formula; space group; case; theory; remark; result; expt.
cadmium indium lead oxide CdIn₂PbO₆; R3; -; HSE06; -; volume 13 Å³/atom; -
HfZr₂Ti₃Nb₃Ga₃; Cmm2; -; BEEF-vdW; -; formation energy -0.2 eV/atom; -
beryllium cadmium mercury telluride Be₂Cd₂HgTe₅; R3m; -; PBEsol; -; "lattice constant a 4.325 Å; lattice constant c 54.13 Å; density 6.144 g/cm³; mean distance to the nearest neighbour 2.604 Å"; -
TaTi₃Sb₂P₂; P3m1; -; r2SCAN; -; volume 18 Å³/atom; -
TiTa2W3; Cmm2; -; r2SCAN; -; "lattice constant a 3.192 Å; lattice constant b 4.566 Å; lattice constant c 13.73 Å; density 15.96 g/cm³; mean distance to the nearest neighbour 2.741 Å"; -
InAuAs2; P2/m; -; optB88-vdW; -; volume 24 Å³/atom; -
Zr₂PdAl₃ intermetallic; R3̄m; +3% strain along [11̄00], no Poisson relaxation; PET-OMat-S (machine-learned potential); without LO-TO splitting; highest zone-center phonon 415 cm-1; -
ordered HfSi₀.₅Ge₀.₅; Pmn2₁; -; r2SCAN; -; volume 18 Å³/atom; -
AsRhF6; R-3; -; HISS; -; calculated band gap 4.3 eV; -
Ti2ZnSn; P4/mmm; on the lattice of Ti2ZnAl; r2SCAN; -; "resistivity times mean free path, ρλ (in the basal plane) 8.722 10⁻¹⁶ Ω m²; resistivity times mean free path, ρλ (along c) 20.13 10⁻¹⁶ Ω m²"; -
La4Ga2Sn3Ge3; C2; -; HISS; -; calculated band gap 0.0 eV; -
hafnium tantalum niobium carbide HfTaNb₂C₂; P3m1; using the TiTaNb₂C₂ cell parameters; r2SCAN; -; "mean distance to the nearest neighbour 2.183 Å; mean distance from the Hf site to its 3 nearest neighbours 2.242 Å"; -
SrMgSe2; R-3m; -; vdW-DF3-opt1; -; calculated band gap 2.3 eV; -
TiCu₂Al₂ intermetallic; I4/mmm; -; MACE-MPA-0 (machine-learned potential); without LO-TO splitting; highest zone-center phonon 302 cm-1; -
yttrium silver selenide YAgSe₂; P3m1; -; PBEsol; -; "mean electronic relative permittivity 8.639; long-wavelength refractive index (mean over directions) 2.939"; -
chromium gallium boride Cr₂GaB; P6₃/mmc; -; PBEsol; -; "density of states within about 0.2 eV of the Fermi level 0.877 states/eV per atom; shear modulus (Hill average) 119.6 GPa; Young's modulus (Hill average) 297.1 GPa; elastic constant C11 315.8 GPa; elastic constant C12 95.04 GPa; elastic constant C13 151.5 GPa"; -
Mo₂Cr₃Fe intermetallic; R3̄m; uniaxial strain ∥ [112̄0]: -1.5%; PET-OMat-S (machine-learned potential); without LO-TO splitting; highest zone-center phonon 379 cm-1; -
MgCdZn₂SeS₃; Cm; -; HSE06; -; calculated band gap 2.9 eV; -
iron nitride FeN₂; Pnnm; -; AM05; -; magnetic moment 0.0 μB/atom; -
calcium scandium copper germanide CaScCu₂Ge₂; P3̄m1; -; r2SCAN; -; formation energy -0.6 eV/atom; -
palladium nickel germanide PdNiGe; P4/nmm; uniaxial strain ∥ [110]: +0.5%; HSE06; -; volume 13 Å³/atom; -
barium chromium fluoride BaCrF₆; R3̄m; at a pressure of 4 GPa; r2SCAN+rVV10; -; "spin polarisation near the Fermi level 100 %; largest spin moment on one atom 1.771 μB"; -
epsilon-Ag₃Sn; -; uniaxial strain ∥ [010]: -1.5%; r2SCAN; -; volume 19 Å³/atom; unstrained Ag3Sn (Pmmn): volume 18.49 Å³/atom (diffraction)
Na₂AgPO₄; I4̄2m; -; PBEsol; -; "elastic constant C13 49.46 GPa; elastic constant C33 85.26 GPa; elastic constant C44 24.48 GPa; Poisson's ratio (Hill average) 0.354; longitudinal speed of sound in a polycrystal 4.991 km/s; transverse speed of sound in a polycrystal 2.371 km/s"; -